formula  symmetry  system  theory  result  experiment
1T-tantalum(IV) sulfide  -  Ru incorporated on the Ta sublattice, on 1 of 9 sublattice sites  r2SCAN+rVV10  unit-cell edge length a 3.366 Å; length of lattice vector c 5.963 Å; ⟨d⟩ from the doped site to its 6 NNs 2.437 Å; volume change per atom 0.077 %  -
orthorhombic ZrGeSSe3  Cmc2_1  Y incorporated on the Zr sublattice, on 1 of 6 sublattice sites  r2SCAN+D3(BJ)  unit-cell edge length a 3.729 Å; b-axis length 14.82 Å; length of lattice vector c 10.50 Å; ⟨d⟩ from the doped site to its 8 NNs 2.855 Å; volume change per atom 1.004 %  -
orthorhombic In2IrBa  Cmcm  -  r²SCAN  unit-cell edge length a 4.487 Å; b-axis length 11.66 Å; length of lattice vector c 8.043 Å; D_calc 8.829 g/cm^3; average nearest-neighbor distance 2.881 Å; shortest nearest-neighbor distance 2.797 Å  a = 4.433, b = 11.513, c = 8.06 Å (diffraction, on the paper's own axes)
tetragonal SnAg2MgTe4  I-4  -  r²SCAN  unit-cell edge length a 6.530 Å; length of lattice vector c 12.65 Å  -
orthorhombic SnHgCu2S2Te2  Fmm2  Zn incorporated on the Hg sublattice, on 1 of 4 sublattice sites  r²SCAN  unit-cell edge length a 8.297 Å; b-axis length 8.347 Å; length of lattice vector c 11.65 Å; ⟨d⟩ from the doped site to its 4 NNs 2.540 Å; volume change per atom -1.620 %  -
fluorite-type cobalt disilicide  Fm-3m  Be incorporated on the Si sublattice, on 1 of 32 sublattice sites  r²SCAN  unit-cell edge length a 5.309 Å; ⟨d⟩ from the doped site to its 4 NNs 2.307 Å; volume change per atom -0.299 %  -
triclinic Cu4Pt3Co  P-1  -  r²SCAN  unit-cell edge length a 2.703 Å; b-axis length 4.597 Å; length of lattice vector c 8.630 Å; D_calc 14.13 g/cm^3; average nearest-neighbor distance 2.602 Å; average distance from Co to its 12 nearest neighbors 2.632 Å  -
orthorhombic CdK2CsF5  Immm  -  r²SCAN  unit-cell edge length a 4.376 Å; b-axis length 6.415 Å; length of lattice vector c 12.51 Å; D_calc 3.956 g/cm^3; average nearest-neighbor distance 2.410 Å; average distance from K to its 7 nearest neighbors 2.740 Å  -
NbMoSi2C4  P3m1  Ta substituting for Mo, 1 in 4  r²SCAN  unit-cell edge length a 3.176 Å; length of lattice vector c 11.03 Å; ⟨d⟩ from the doped site to its 4 NNs 2.130 Å; volume change per atom 0.532 %  -
rock-salt HfN  Fm-3m  Li substituting for Hf, 25% Li  r²SCAN  unit-cell edge length a 4.441 Å; ⟨d⟩ from the doped site to its 6 NNs 2.220 Å; volume change per atom -4.634 %  -
hexagonal Hf4C3Sb  P6_3/mmc  B incorporated on the C sublattice (site 1 of 2), on 1 of 18 sublattice sites  r²SCAN  unit-cell edge length a 3.353 Å; length of lattice vector c 24.54 Å; ⟨d⟩ from the doped site to its 6 NNs 2.354 Å; volume change per atom 0.568 %  -
cubic CoIrTiSc  F-43m  Hf incorporated on the Ti sublattice, on 1 of 8 sublattice sites  GGA-PBEsol  unit-cell edge length a 6.189 Å; ⟨d⟩ from the doped site to its 8 NNs 2.723 Å; volume change per atom 1.140 %  -